Task: estimate the HISS result for MnPd<sub>3</sub>O<sub>6</sub> [Cmmm].
Answer: highest spin moment of any atom 4.495 μB

Task: estimate the rSCAN result for AgCuF<sub>6</sub> [R-3] (remark: doubtful: the run may have ended in a false, metastable or unconverged electronic or spin state).
Answer: highest spin moment of any atom 0.007 μB

Task: estimate the HSE result for wolframite-type NiMoO4 [P2/c] (-2.4% uniaxial strain along [100]) (remark: not the ground state).
Answer: highest spin moment of any atom 1.741 μB, strain energy 3.253 meV atom⁻¹ and uniaxial tensile stress (negative in compression) -4.067 GPa
Experimentally, unstrained NiMoO4 (C2/m) has an ordered moment of 1.45 μB (for Ni, 1.5 K, neutron powder diffraction).

Q: What does mBEEF give for Ni2SnO4 [Fd-3m] (on the lattice of Ni2GeO4)?
A: The highest spin moment of any atom is 1.636 μB.

Task: estimate the r2SCAN+rVV10 result for MoN<sub>2</sub>F<sub>4</sub> [P-1] (+1.6% strain along [100], no Poisson relaxation).
Answer: highest spin moment of any atom 1.198 μB

Task: estimate the SOGGA11 result for BaSr<sub>2</sub>NiO<sub>4</sub> [C2/c] (pressurized to 7.5 GPa).
Answer: highest spin moment of any atom 1.270 μB

Task: estimate the HSE result for MnHgSeTe [P3m1] (remark: not the ground state).
Answer: highest spin moment of any atom 4.653 μB

Q: What does PBEsol+SOC give for Mn<sub>5</sub>HgS<sub>2</sub>Te<sub>4</sub> [P3m1] (remark: not the ground state)?
A: The highest spin moment of any atom is 4.419 μB and the maximum magnitude of the site-projected orbital moment is 0.030 μB.

Task: estimate the HSE12s result for VZr<sub>2</sub>Se<sub>2</sub>S<sub>4</sub> [C2/m].
Answer: highest spin moment of any atom 1.142 μB

Task: estimate the PBEsol+SOC result for RuAg<sub>4</sub> [R-3m] (lattice parameters set to RuPt<sub>4</sub> values) (remark: doubtful).
Answer: highest spin moment of any atom 0.547 μB

Task: estimate the optB88-vdW result for Ca<sub>2</sub>MnO<sub>3</sub> [P-3m1].
Answer: highest spin moment of any atom 4.435 μB

Q: What does HSE give for MnPtBr<sub>6</sub> [R-3] (remark: doubtful: two programs disagree under PBEsol)?
A: The highest spin moment of any atom is 4.654 μB.